Simulation summary

| Crystal | Space group | Case | Functional | Remark | Result | experiment |
|---|---|---|---|---|---|---|
| HgAl2S4 | I-4 | - | r2SCAN meta-GGA | - | density 3.98 g/cm³; energy above competing phases -34 meV/atom | density = 4.11 g/cm³ (tetragonal, chalcopyrite type, X-ray density) |
| Na6HS2F | Fm-3m, no. 225 | - | HSE06 hybrid DFT | - | calculated band gap 4.65 eV | - |
| LiAcSbH | P3m1 | - | r2SCAN meta-GGA | - | density 6.97 g/cm³; energy above competing phases -79 meV/atom; cohesive energy 3.57 eV/atom | - |
| La4Ac2O6Te3 | I4/mmm, no. 139 | temperature: 300 | r2SCAN meta-GGA | - | free path beyond which half of the heat is carried at 300 K by the Boltzmann equation in r2SCAN 21.9 nm | - |
| sodium cobalt aluminum oxide Na5Co2Al3O10 | C2/m, no. 12 | - | HSE06 hybrid DFT | - | calculated least direct gap 4.83 eV | - |
| Hg3Te2Cl2 | I213 | - | r2SCAN meta-GGA | - | electronic permittivity by r2SCAN 6.84 | - |
| Sc2Hf2N2S3 | R-3m, no. 166 | - | r2SCAN meta-GGA | - | energy of formation -2.03 eV/atom | - |
| sodium niobium molybdenum oxide NaNbMoO6 | R3, no. 146 | - | r2SCAN with independent particles and HSE06's gap, at long wavelengths | - | long-wave birefringence by independent particles 0.178; long-wave refractive index by independent particles 2.24 | - |
| zinc phosphorus triselenide (Zn2P2Se6) | C2/m, no. 12 | - | r2SCAN meta-GGA | - | mean electron mass 0.24 m_e | - |
| TeSe2 | C2, no. 5 | - | HSE06 hybrid DFT | - | calculated least direct gap 1.63 eV | - |
| beta-Sn-type indium antimonide | - | - | r2SCAN meta-GGA | - | energy of formation -0.04 eV/atom | InSb (F-43m): formation enthalpy = -30.5 kJ/mol |
| intermetallic Li2Ag2Al | R-3m, no. 166 | - | r2SCAN meta-GGA | - | net moment 0.00 μB/atom | - |
| LiCH3S | P21/m, no. 11 | - | r2SCAN+D4, averaged at 300 K | - | mean hole mass 2.11 mₑ | - |
| L12 La3In | Pm-3m | - | r2SCAN+rVV10 | the magnetic order is undecided | largest atomic moment 0.14 μB; magnetisation 0.06 T; size of the spin polarisation at Fermi level 15 %; lead of parallel spins over the best other order 1 meV per magnetic atom | - |
| Li4Au2InGe | P-4m2 | - | r2SCAN meta-GGA | - | calculated band gap 0.00 eV | - |
| CaZn2N2 | P-3m1 | - | r2SCAN meta-GGA | - | hole mass in the heaviest direction 1.55 mₑ; holes' distance to the next band at their edge 0.00 eV; least vertical distance from the electrons' band to the next, near its edge 2.47 eV; holes' least distance to the next band, among the states near their edge 0.00 eV; distance from the electrons' edge to the other spin's 0.00 eV; distance from the holes' edge to the other spin's 0.00 eV | - |